First-principles data

DFT-PBE run on CuGaPCl (11-20) surface (space group R3m, rhombohedral), 3.9 Å film finished: theoretical lowest direct band-gap energy E_dir = 2.233 eV
PBE+D3(BJ) run on WTiS2Se2 (space group Cm), sheet, 1 layer finished: D(E) averaged from about 0.2 eV below to about 0.2 eV above E_F = 0.447 states/eV per atom
DFT-PBEsol run on B19 TiAu (space group Pmma), (110) surface, 3.6 Å film finished: magnetization M = 0.68 μB/atom
PET-OMat-S (machine-learned potential) run on NiCuAl (space group I4mm), (100) surface, 4.4 Å film finished: specific surface energy = 1.96 J m⁻²
DFT-PBEsol run on Li2TaNbO6 (space group R3, rhombohedral), Mn on the Li site (Mn_Li) (site 1 of 2), 1 in 8 (remark: doubtful: the moment doesn't fit the electron count, so bands are partly filled on this k-mesh) finished: total spin magnetic moment of the cell = 5.256 μB, max. atomic spin moment m_s = 4.303 μB
DFT-PBE run on Li3Au (space group Fm-3m, cubic) finished: D(E) averaged from about 0.4 eV below to about 0.4 eV above E_F = 0.331 states/eV per atom
DFT (LDA) run on Ge2SSe (space group P21/m, monoclinic), 2D form, 2 layers finished: conduction band minimum below the vacuum level = 3.86 eV
PBE+D3(BJ) run on SnPtS4 (space group P2/m, monoclinic), 2D form, 2 layers finished: ionisation energy = 6.08 eV
DFT-PBE run on YAgPb (space group P-62m, hexagonal) finished: cell volume per atom = 25.1 A^3/atom
DFT (r2SCAN) run on SnGeO4 (space group I41/a, tetragonal), In on the Ge site (In_Ge), 25% In (remark: doubtful) finished: total spin magnetic moment of the cell = 0.000 μB, max. atomic spin moment m_s = 0.000 μB
DFT (r2SCAN) run on stishovite (SiO2) (space group P42/mnm), (001) surface, 5.3 Å film finished: ionisation energy = 8.25 eV [experimental value: SiO2 (amorphous): ionisation energy = 9.4 eV]
DFT-PBEsol run on Nb2CN (space group P-3m1, trigonal), under +2% of biaxial strain in the (0001) plane finished: a = 3.073 Å, lattice parameter c = 5.368 Å
DFT (r2SCAN) run on ferroelectric lithium tantalate (space group R3c, rhombohedral) finished: cell volume per atom = 10.5 A^3/atom [experimental value: volume = 10.57 Å³/atom (293 K, diffraction)]
DFT-PBE run on SnGeC2, neutral C vacancy (V_C) (next to 2 Ge and 1 Sn) in a sheet, 32-atom cell finished: ionisation energy = 4.39 eV
DFT-PBE run on Ta2Nb3N5 (space group P-6m2) finished: D(E) averaged from about 0.4 eV below to about 0.4 eV above E_F = 0.101 states/eV per atom
DFT (LDA) run on marcasite iron ditelluride (010) surface (space group Pnnm, orthorhombic), 9.4 Å film (remark: doubtful: it includes the strain energy of another functional's geometry) finished: specific surface energy = 1.16 J m⁻²
DFT-PBE run on NbPS (001) surface (space group Immm, orthorhombic), 18.0 Å film finished: work function φ = 5.09 eV
vdW-DF-C09 run on magnesium germanium nitride (11-20) surface (space group P3m1, trigonal), 9.6 Å film finished: ionisation energy = 4.66 eV
GW (G₀W₀@PBEsol) run on rock-salt calcium selenide finished: theoretical E_gap = 3.44 eV [experimental value: band gap = 3.85 eV (NaCl type, single crystal, 2 K, indirect, X conduction band to Gamma valence band)]
revPBE run on IrAl3 (111) surface (space group Pm-3m, cubic), 13.3 Å film finished: work function φ = 4.47 eV
DFT (LDA) run on sodium orthovanadate (space group I-42m, tetragonal) finished: theoretical lowest direct band-gap energy E_dir = 4.011 eV
PET-OMat-S+D3(BJ) (machine-learned potential) run on Hf3SSe5 (space group Cm, monoclinic) finished: incompressibility = 39 GPa
TPSS run on chalcopyrite zinc silicon phosphide (110) surface (space group I-42d, tetragonal), 17.2 Å film finished: ionisation energy = 5.57 eV
DFT-PBE run on PbSiGe2 (space group R3m, rhombohedral) finished: a = 4.227 Å, lattice parameter c = 21.17 Å, density = 5.788 g/cm³, average nearest-neighbor distance = 2.514 Å, shortest nearest-neighbor distance = 2.411 Å